We ran r2SCAN+rVV10 on K2MnSnTe4 (I-42m) and found that its density is 4.76 g/cm^3, its energy above the convex hull of competing phases is -9 meV/atom and its cohesion energy is 3.14 eV/atom.

When CoTiTe2 (Cmce) is calculated with r2SCAN+rVV10 (remark: the magnetic order is undecided), the net spin moment is 0.0 μB per atom.

We ran PBE on U5SiSb3 (P63/mcm) and found that its ΔE_f is -0.2 eV/atom.

When Tl2MnCrCl6 (I4/mmm) is calculated with r2SCAN+rVV10, the mean atomic volume is 24 Å³ per atom.

When ZrCoInGa4 (P4/mmm) is calculated with r2SCAN, the ΔE_f is -0.3 eV/atom.

We ran PET-MAD, harmonic (on a structure that the potential relaxed and DFT didn't) on Zr15O2 (P-3) and found that its minimum optical mode frequency at Γ from a machine-learning force field (MLFF, imaginary modes negative) is 42 cm^-1, its MLIP highest zone-center phonon frequency without the non-analytical correction is 385 cm^-1, its lowest cell-doubling zone-boundary phonon frequency (MLIP, imaginary modes shown as negative) is 16 cm^-1, its MLIP minimum phonon frequency ω_min (negative if imaginary, otherwise 0) is 0 cm^-1, its highest phonon wavenumber calculated with a machine-learning force field is 385 cm^-1 and its average phonon frequency from a machine-learning interatomic potential is 161 cm^-1.

We ran a fit to the RPA's screening (on r2SCAN's bands) on Mg3TeS2 (Cmc21) and found that its range-separation parameter of the model dielectric function is 1.15 Å⁻¹.

We ran r2SCAN+rVV10 on Hf2OSeS2 (Pmm2) and found that its net spin moment is 0.0 μB per atom.

We ran r2SCAN on KNaCoN (Pmmm) and found that its mean atomic volume is 24 Å³ per atom.

When monoclinic potassium hexabromorhenate(IV) is calculated with r2SCAN+rVV10, the maximum on-site magnetic moment is 1.98 μ_B, the magnetisation μ_0M is 0.00 T and the ferromagnetic stabilization energy relative to the lowest competing magnetic order is -13 meV per magnetic atom.

We ran r2SCAN+U+rVV10 on Rb2NiMnBr6 (I4/m) and found that its maximum on-site magnetic moment is 4.48 μ_B, its magnetisation μ_0M is 0.12 T and its ferromagnetic stabilization energy relative to the lowest competing magnetic order is -89.5 meV per magnetic atom.

We ran r2SCAN+U on MgCrO2 (Pmna) and found that its net spin moment is 0.0 μB per atom.

When Na4SnO3 (Cc) is calculated with r2SCAN, the ΔE_f is -1.6 eV/atom.

We ran r2SCAN+rVV10 on Y2SbAs (Fd-3m) and found that its net spin moment is 0.0 μB per atom.

We ran r2SCAN on AcPt2Al3 (C2/m) and found that its ΔE_f is -1.1 eV/atom.

We ran r2SCAN+U on lithium cobalt arsenate (I-42d) and found that its ΔE_f is -1.7 eV/atom.

We ran r2SCAN+U+rVV10 fit to orders, mean field on Cs3Mo2Cl9 (P-3m1) (transition: Néel) and found that its T_N^MF (total-energy mapping) is 105 K.

When lead(II) fluoride (Fddd) is calculated with PBE, the mean atomic volume is 17 Å³ per atom. Experimentally, PbF2 (Fm-3m) has a volume of 18.02 Å³/atom (diffraction).

When copper phosphate (P-1) is calculated with a test of r2SCAN's magnetic order (no splitting calculated), the average altermagnetic spin splitting (HSE06) is 0.000 eV.

When GaGe2O5 (C2) is calculated with r2SCAN, the ΔE_f is -1.7 eV/atom.

We ran r2SCAN on Ca2CoNiGe4 (P21/m) and found that its ΔE_f is -0.5 eV/atom.

We ran PBE on Li2ScAl (Fm-3m) and found that its ΔE_f is -0.2 eV/atom.

When bismuth manganite (C2/c) is calculated with r2SCAN+U, the calculated E_gap is 0.3 eV. In the lab, it shows a band gap of 0.9 eV (monoclinic distorted perovskite, powder, soft X-ray emission and absorption).

When Na2AgI4 (Cm) is calculated with PET-MAD, harmonic, on a structure that the potential relaxed and DFT didn't, the minimum optical mode frequency at Γ from a machine-learning force field (MLFF, imaginary modes negative) is 12 cm^-1, the MLIP highest zone-center phonon frequency without the non-analytical correction is 185 cm^-1, the lowest cell-doubling zone-boundary phonon frequency (MLIP, imaginary modes shown as negative) is 6 cm^-1, the MLIP minimum phonon frequency ω_min (negative if imaginary, otherwise 0) is 0 cm^-1, the highest phonon wavenumber calculated with a machine-learning force field is 186 cm^-1 and the average phonon frequency from a machine-learning interatomic potential is 82 cm^-1.

We ran HSE06 on La2HgO4 (C2/m) and found that its calculated direct band gap is 3.99 eV.

When titanium(III) chloride (P-1) is calculated with r2SCAN+U, the calculated E_gap is 1.5 eV.

When CoMn2TaO6 (P1) is calculated with r2SCAN, the density is 6.84 g/cm^3, the energy above the convex hull of competing phases is 72 meV/atom and the cohesion energy is 5.82 eV/atom.

When BeScSiO4(OH) (P21/c) is calculated with r2SCAN+rVV10, the ΔE_f is -3.0 eV/atom.

We ran r2SCAN0 on cesium difluorophosphate (Pnma) and found that its net spin moment is 0.0 μB per atom.

When MgAl2Ge2 (P-3m1) is calculated with PBE, the modulus of elasticity in shear is 28 GPa and the elastic modulus is 72 GPa.

We ran PBEsol on L12 ScGa3 and found that its density is 6.37 g/cm^3 and its density of states at the Fermi level is 0.45 per eV per atom.

When KMoCl6 (P21/m) is calculated with r2SCAN+U+rVV10, the ΔE_f is -1.3 eV/atom.